Simulation summary

r²SCAN run on LiV2F6 (P42/mnm) finished: magnetization M = 0.56 μ_B/atom
r2SCAN+rVV10, against HSE06's band edges run on ZnMgTe2 (P-4m2), Au-on-Mg substitution finished: acceptor transition level relative to the valence band maximum = 0.91 eV, deepest defect energy level (above the VBM or below the CBM, whichever is closer) = 0.91 eV
r2SCAN+rVV10 run on pyrochlore yttrium dititanate (Fd-3m) finished: bulk elastic modulus = 207 GPa [experimental value: bulk modulus = 204 GPa (high-pressure X-ray diffraction)]
r²SCAN run on Zr27HfTe26 (Amm2), non-spin-polarized finished: formation energy from the elements = -0.94 eV atom⁻¹
optB86b-vdW run on tsumoite (bismuth monotelluride) finished: magnetization M = 0.00 μ_B/atom
RPBE run on CoTaB2(210) slab (Pnma) (remark: on (210), next to B, Co and Ta) finished: RPBE energy barrier for dissociative chemisorption of N2(g) = 0.49 eV, RPBE dissociative adsorption energy of N2 (adjacent fragments) = -0.67 eV
r²SCAN run on orthorhombic lanthanum yttrium oxide finished: ε_STH − ε_VBM = 1.52 eV, self-trapped hole (STH) binding energy = 0.43 eV, O-centered hole polaron level depth = 1.52 eV
r2SCAN, against HSE06's band edges run on SnMg2GeP4 (I-4), Cr-on-Ge substitution finished: EC − ED = 2.13 eV, acceptor transition level relative to the valence band maximum = 1.38 eV, deepest defect energy level (above the VBM or below the CBM, whichever is closer) = 0.89 eV
PBEsol run on CuSb (P63/mmc) finished: average volume per atom = 18.8 Å^3/atom
r2SCAN+rVV10 run on La2CaB2N4(110) slab (Immm) finished: surface energy γ = 0.82 J/m²
band alignment in G0W0 (on r2SCAN's bands) run on Sr2MgWO6 (I4/m), (100) surface (remark: about 0.6 eV less on a face of like energy) finished: G0W0 ionization potential = 7.72 eV, electron affinity χ of the lowest-energy surface from G_0W_0 = 2.64 eV
r²SCAN run on Li2PdO2 (Immm) finished: bulk elastic modulus = 102 GPa
r2SCAN+rVV10 run on YRe2SiC (Cmcm) finished: average volume per atom = 15.4 Å^3/atom
r²SCAN run on lead metaantimonate (PbSb2O6) (P-31m), (0001)-oriented surface finished: Ead of H2O on a metal(loid) cation = -0.67 eV, Ead of NH3 on a metal(loid) cation = -0.60 eV, cation-site adsorption energy of H2O relative to that of NH3 = -0.07 eV
G0W0 from HSE06 run on BeZnGe2As4 (I-42m), start: HSE06 finished: lowest direct HSE06+G0W0 bandgap = 0.98 eV, smallest vertical gap relative to the band gap Eg, both from HSE06-based G₀W₀ = 0.24 eV
r²SCAN run on Cu9Mg2Pr (P63/mmc) finished: crystallographic density Dx = 7.21 g/cm³, energy above the convex hull of competing phases = -14 meV per atom, electronic DOS g(EF) = 0.37 per eV per atom